First-principles data

When 1T-PtSe<sub>2</sub> (P-3m1) is calculated with PBE+D3(BJ), the V/N is 20 A^3/atom. As measured, it has a volume of 20.18 Å³/atom (diffraction).
We ran GGA-PBEsol on orthorhombic AsGaNi<sub>2</sub>(100) (Pmn2<sub>1</sub>) (5.1 Å film) and found that its workfunction is 4.8 eV.
When monoclinic Bi<sub>2</sub>S<sub>3</sub>Sb<sub>2</sub>Se<sub>2</sub>Te (Cm) is calculated with r²SCAN, the harmonic average of the effective mass of holes over crystal directions is 0.283 m₀.
We ran r²SCAN on TaNb2Ge6 (C222) and found that its mean nearest-neighbour (NN) distance of niobium for a coordination number of 10 is 2.794 Å.
When L10 IrV (P4/mmm) (under +0.75% of biaxial strain in the (001) plane) is calculated with optB88-vdW, the D(E) averaged from about 0.4 eV below to about 0.4 eV above E<sub>F</sub> is 1.075 states/eV per atom.
When monoclinic HfO<sub>4</sub>V(001) (P2<sub>1</sub>) (9.9 Å film) is calculated with GGA-PBEsol (remark: doubtful: the gap is so narrow that the bands may be crossed or inverted), the calculated E<sub>gap</sub> is 0.0 eV.
When tetragonal GeMoSi (I4mm) is calculated with PET-OMat-S (machine-learned potential), the G<sub>VRH</sub> is 140.3 GPa, the E<sub>VRH</sub> is 332.1 GPa, the C11 is 324.7 GPa, the C12 is 113.2 GPa, the C13 is 80.95 GPa and the C33 is 373.2 GPa.
When Ti2S3Te (P3m1) is calculated with MACE-MPA-0 (machine-learned potential) (remark: doubtful: it includes the strain energy of another functional's geometry), the enthalpy of formation is -1.0 eV atom⁻¹.
When neutral V<sub>Si</sub> (site 1 of 9) in monoclinic GeSi<sub>9</sub> (Cm) (30-atom cell, Ge-rich) is calculated with GGA-PBE (remark: doubtful), the defect formation energy is 2.5 eV.
We ran LDA on orthorhombic GeSi<sub>5</sub>W<sub>3</sub> (Fmm2) (remark: doubtful: it includes the strain energy of another functional's geometry) and found that its enthalpy of formation is -0.3 eV atom⁻¹.
When monoclinic GeO<sub>4</sub>Si (C2) is calculated with GGA-PBE, the CBM effective mass is 0.63 m₀.
When O substituting for N (site 3 of 4) in Ga3AlN4 (P3m1) (1 in 16) is calculated with GGA-PBEsol, the calculated largest eigenvalue gap in the neighborhood of the Fermi level is 1.822 eV and the calculated energy of the lowest unoccupied state relative to the highest occupied state is 0.000 eV. Experiment gives Ga3AlN4 (alloy, P63mc) a band gap of 3.95 eV (film, 106 nm, 300 K, spectroscopic ellipsometry).
We ran GGA-PBEsol on cubic AuNb (Pm-3m) and found that its V/N is 18 A^3/atom.
We ran PBE+D3(BJ) on a sheet of HfSTe (P63mc) (4 layers) and found that its workfunction is 5.3 eV.
When wolframite-type O<sub>4</sub>ScTa (P2/c) is calculated with GGA-PBE, the minimum nearest-neighbour distance is 1.909 Å.
We ran PET-OMat-S (machine-learned potential) on tetragonal Co<sub>2</sub>InZr<sub>2</sub>(100) (P4/mbm) (3.5 Å film) and found that its E<sub>surf</sub> is 1.5 J m-2.
We ran GGA-PBEsol on HfTiV2O8 (Cmm2) and found that its D(E) averaged from about 0.4 eV below to about 0.4 eV above E<sub>F</sub> is 0.368 states/eV per atom, its electron spin polarization in an energy window around E<sub>F</sub> is 89.74 % and its maximum local spin moment is 1.011 μB.
When orthorhombic FeNi (Pmmn) is calculated with LDA, the D(E) averaged from about 0.2 eV below to about 0.2 eV above E<sub>F</sub> is 1.081 states/eV per atom, the average v<sub>F</sub> is 2.418 10⁵ m/s, the electron spin polarization in an energy window around E<sub>F</sub> is -16.86 % and the maximum local spin moment is 2.325 μB. Experimentally, Fe0.5Ni0.5 (alloy, Fm-3m) has an ordered moment of 2.6 μB (for Fe, neutron diffraction and magnetometry).
We ran vdW-DF-C09 on an isolated sheet of trigonal Ga<sub>2</sub>SSe (P-3m1) (1 layer) (remark: doubtful: it includes the strain energy of another functional's geometry) and found that its enthalpy of formation is -0.6 eV atom⁻¹.
We ran GGA-PBE on cubic Ge<sub>3</sub>Si<sub>5</sub> (P-43m) and found that its incompressibility is 78 GPa.
We ran GGA-PBEsol on a (001)-oriented slab of AuCuSn (about 13 Å thick, with Pb for the outermost Sn) and found that its D(E) averaged from about 0.2 eV below to about 0.2 eV above E<sub>F</sub> is 0.422 states/eV per atom.
We ran GGA-PBEsol on neutral V<sub>Pt</sub> (11-fold site) in trigonal GePt<sub>2</sub> (P31m) (27-atom cell) and found that its D(E) averaged from about 0.4 eV below to about 0.4 eV above E<sub>F</sub> is 0.224 states/eV per atom.
We ran PBE+D3(BJ) on FeB-type LaSi(001) (Pnma) (11.9 Å film) and found that its workfunction is 3.2 eV.
We ran GGA-PBE on the (11-20) surface of KSrCO3F (P-6m2) (10.5 Å film) and found that its VBM depth below vacuum is 5.4 eV.